Calculated properties

Task: estimate the PBE result for AlSb [F-43m] (-3% uniaxial strain along [111]) (remark: without LO-TO splitting).
Answer: highest phonon wavenumber at q = 0 (without LO–TO splitting) 315 cm-1
Experimentally, unstrained AlSb (F-43m) has a highest zone-centre phonon of 319 cm⁻¹ (infrared reststrahlen reflectivity).

Task: estimate the PBEsol result for trigonal ordered Hg₀.₅Zn₀.₅Se [P3m1, #156] (+1.5% shear strain between [11-20] and [1-100]) (remark: without LO-TO splitting).
Answer: highest phonon wavenumber at q = 0 (without LO–TO splitting) 208 cm-1

Q: What does MACE-MPA-0 (machine-learned potential) give for trigonal Ti₃V₃C₄ [P3m1, #156] (remark: without LO-TO splitting)?
A: The highest phonon wavenumber at q = 0 (without LO–TO splitting) is 642 cm-1.

Q: What does MACE-MPA-0 (machine-learned potential) give for rhombohedral ordered MgSn₀.₅Ge₀.₅O₃ [R3, #146] (remark: without LO-TO splitting)?
A: The highest phonon wavenumber at q = 0 (without LO–TO splitting) is 634 cm-1.

Task: estimate the PET-OMat-S (machine-learned potential) result for MnCoPtNi [Pmmm] (remark: without LO-TO splitting).
Answer: highest phonon wavenumber at q = 0 (without LO–TO splitting) 243 cm-1

Q: What does PBE+D3(BJ) give for SiS2 [P21/c] (+0.5% biaxial strain in the (100) plane) (remark: without LO-TO splitting)?
A: The highest phonon wavenumber at q = 0 (without LO–TO splitting) is 590 cm-1.
Experimentally, unstrained SiS2 (bulk chain structure of edge-sharing tetrahedra, Ibam) has a highest zone-centre phonon of 630 cm⁻¹ (Raman).

Task: estimate the PBE+D3(BJ) result for W2S3Te [Pmc21] (-2.4% uniaxial strain along [100]) (remark: without LO-TO splitting).
Answer: highest phonon wavenumber at q = 0 (without LO–TO splitting) 416 cm-1

Q: What does PBEsol give for trigonal Ga₃P₂As [P3m1, #156] (at 6 GPa) (remark: without LO-TO splitting)?
A: The highest phonon wavenumber at q = 0 (without LO–TO splitting) is 395 cm-1.

Q: What does SevenNet-0 (machine-learned potential) give for cubic Sr₂PbZrO₆ [Fm-3m, #225] (at 7.5 GPa) (remark: without LO-TO splitting)?
A: The highest phonon wavenumber at q = 0 (without LO–TO splitting) is 866 cm-1.

Q: What does PET-OMat-S (machine-learned potential) give for chalcopyrite zinc germanium diarsenide (remark: without LO-TO splitting)?
A: The highest phonon wavenumber at q = 0 (without LO–TO splitting) is 258 cm-1.
In the lab, it shows a highest zone-centre phonon of 276 cm⁻¹ (room-temperature micro-Raman).

Task: estimate the PBEsol result for cubic boron monoarsenide [F-43m, #216] (remark: without LO-TO splitting).
Answer: highest phonon wavenumber at q = 0 (without LO–TO splitting) 693 cm-1
Experimentally, it has a highest zone-centre phonon of 698 cm⁻¹ (zinc blende, single crystal, 294 K, Raman spectroscopy).

Task: estimate the PBEsol result for InAsAlN3 [P21] (remark: without LO-TO splitting).
Answer: highest phonon wavenumber at q = 0 (without LO–TO splitting) 789 cm-1

Task: estimate the MACE-MPA-0 (machine-learned potential) result for monoclinic PtNi₃Ge₄ [Pm, #6] (remark: without LO-TO splitting).
Answer: highest phonon wavenumber at q = 0 (without LO–TO splitting) 256 cm-1

Task: estimate the SevenNet-0 (machine-learned potential) result for tetragonal LaTiO₂Se [P4/mmm, #123] (remark: without LO-TO splitting).
Answer: highest phonon wavenumber at q = 0 (without LO–TO splitting) 334 cm-1

Task: estimate the GFN1-xTB (tight binding) result for wurtzite gallium monophosphide [P6₃mc, #186] (+1.5% biaxial strain in the (11-20) plane) (remark: without LO-TO splitting).
Answer: highest phonon wavenumber at q = 0 (without LO–TO splitting) 299 cm-1
Experimentally, unstrained GaP (zinc blende, F-43m) has a highest zone-centre phonon of 367.3 cm⁻¹ (300 K, Raman scattering).

Q: What does PBEsol give for tetragonal Sc₃Y₂N₅ [I4/mmm, #139] (remark: without LO-TO splitting)?
A: The highest phonon wavenumber at q = 0 (without LO–TO splitting) is 629 cm-1.

Task: estimate the PBEsol result for MgPbO2 [P4/nmm] (-0.8% uniaxial strain along [001]) (remark: without LO-TO splitting).
Answer: highest phonon wavenumber at q = 0 (without LO–TO splitting) 642 cm-1

Q: What does PBE give for monoclinic OsRuAs₄ [P2/m, #10] (+1.5% uniaxial strain along [001]) (remark: without LO-TO splitting)?
A: The highest phonon wavenumber at q = 0 (without LO–TO splitting) is 296 cm-1.

Q: What does PBE give for zinc-blende ZnS (remark: without LO-TO splitting)?
A: The highest phonon wavenumber at q = 0 (without LO–TO splitting) is 261 cm-1.
As measured, ZnS (F-43m) has a highest zone-centre phonon of 278 cm⁻¹ (at 16 K, by Raman scattering).

Q: What does LDA give for tetragonal InSnTe₂ [P4/mmm, #123] (remark: without LO-TO splitting)?
A: The highest phonon wavenumber at q = 0 (without LO–TO splitting) is 106 cm-1.

Q: What does PET-OMat-S (machine-learned potential) give for hexagonal AgCuN [P6₃/mmc, #194] (remark: without LO-TO splitting)?
A: The highest phonon wavenumber at q = 0 (without LO–TO splitting) is 476 cm-1.

Q: What does MACE-MPA-0 (machine-learned potential) give for Au9Ag2PdIn3 [P3m1] (remark: without LO-TO splitting)?
A: The highest phonon wavenumber at q = 0 (without LO–TO splitting) is 156 cm-1.

Task: estimate the PET-MAD-S 1.6 (machine-learned potential) result for trigonal Al₃As₂Bi [P3m1, #156] (remark: without LO-TO splitting).
Answer: highest phonon wavenumber at q = 0 (without LO–TO splitting) 362 cm-1

Q: What does r2SCAN give for trigonal ordered Cs₀.₅Rb₀.₅I [P-3m1, #164] (remark: without LO-TO splitting)?
A: The highest phonon wavenumber at q = 0 (without LO–TO splitting) is 81 cm-1.

Q: What does PET-MAD-S 1.6+D3(BJ) (machine-learned potential) give for monoclinic ordered In₀.₄Ga₀.₆As [C2, #5] (remark: without LO-TO splitting)?
A: The highest phonon wavenumber at q = 0 (without LO–TO splitting) is 254 cm-1.
Experimentally, In0.4Ga0.6As (alloy, F-43m) has a highest zone-centre phonon of 260 cm⁻¹ (far-infrared reflectivity).

Task: estimate the GFN1-xTB (tight binding) result for tetragonal ordered Si₀.₅Ge₀.₂₅Sn₀.₂₅ [P-4m2, #115] (-0.5% biaxial strain in the (110) plane) (remark: without LO-TO splitting).
Answer: highest phonon wavenumber at q = 0 (without LO–TO splitting) 354 cm-1

Task: estimate the SevenNet-l3i5 (machine-learned potential) result for rhombohedral Li₂SbNbS₆ [R-3, #148] (remark: without LO-TO splitting).
Answer: highest phonon wavenumber at q = 0 (without LO–TO splitting) 343 cm-1

Task: estimate the MACE-MPA-0 (machine-learned potential) result for tetragonal ordered Hf₀.₅Zr₀.₅Se₂ [I-4m2, #119] (at 3 GPa) (remark: without LO-TO splitting).
Answer: highest phonon wavenumber at q = 0 (without LO–TO splitting) 155 cm-1

Q: What does SevenNet-0 (machine-learned potential) give for tetragonal Sr₂NbTiO₆ [I4/m, #87] (remark: without LO-TO splitting)?
A: The highest phonon wavenumber at q = 0 (without LO–TO splitting) is 670 cm-1.

Q: What does PET-OMAD-S (machine-learned potential) give for hexagonal tripotassium antimonide (remark: without LO-TO splitting)?
A: The highest phonon wavenumber at q = 0 (without LO–TO splitting) is 130 cm-1.

Q: What does PET-OMat-S (machine-learned potential) give for Ru2Co5Ni [P4/mmm] (remark: without LO-TO splitting)?
A: The highest phonon wavenumber at q = 0 (without LO–TO splitting) is 252 cm-1.

Q: What does MACE-MPA-0 (machine-learned potential) give for In4TeSeS2 [Pm] (remark: doubtful: it relaxed to a cell whose proportions differ from the given one's by over 8%; without LO-TO splitting)?
A: The highest phonon wavenumber at q = 0 (without LO–TO splitting) is 281 cm-1.